When unstrained Lu2Si2O7 (C2/m) is measured, the volume is 12.51 Å³/atom (293 K, diffraction). With GGA-PBEsol, we obtain for Lu2Si2O7 (C2/m) (-3% biaxial strain in the (100) plane) a volume of 12.1 Å3/atom.
With r²SCAN, we obtain for Ba2FN (R-3m) ((0001) plane strained biaxially by +0.8%) a volume of 23.1 Å3/atom.
Calculations on AsIn6P4Sb (Cm) ((010) plane strained biaxially by +3%) with r²SCAN yield a volume of 28.8 Å3/atom.
With GGA-PBEsol, we obtain for Au3Cu3Hf3Ti2Zr (Cmm2) (uniaxial strain ε = -1.2% along [001]) a volume of 16.8 Å3/atom.
With PET-OMAD-S (machine-learned potential), we obtain for PtAg2Au (P4/mmm) a volume of 16.2 Å3/atom.
Calculations on Zr3Ti3Si2P (P-62m) with HSE yield a volume of 17.0 Å3/atom.
With BEEF-vdW, we obtain for ordered Sn0.5Ge0.5Se2 (C2/m) ((100) plane strained biaxially by -1.5%) a volume of 27.2 Å3/atom.
Calculations on ordered BeS0.8Te0.2 (I-4m2) with r²SCAN yield a volume of 15.9 Å3/atom.
Calculations on AgAlPdZr (F-43m) with GGA-PBEsol yield a volume of 16.9 Å3/atom.
Calculations on GeIn2MgN4 (I-4) with AM05 yield a volume of 13.8 Å3/atom.
With revTPSS, we obtain for Be2AuGaSe4 (I-42m) a volume of 20.6 Å3/atom.
With MS-PBEl, we obtain for chalcopyrite BCuS2 a volume of 14.1 Å3/atom.
With GGA-PBEsol, we obtain for AsMgPSn (I212121) a volume of 26.1 Å3/atom.
Calculations on Hf2O8TiZr (I-42m) with r²SCAN yield a volume of 11.0 Å3/atom.
Calculations on SSe3Sn6Te2 (Pmm2) with r²SCAN yield a volume of 29.0 Å3/atom.
Experiment gives Cs2F6Pd (Fm-3m) at ambient pressure a volume of 20.25 Å³/atom (diffraction). Calculations on Cs2F6Pd (P-3m1) (5 GPa) with GGA-PBEsol yield a volume of 15.9 Å3/atom.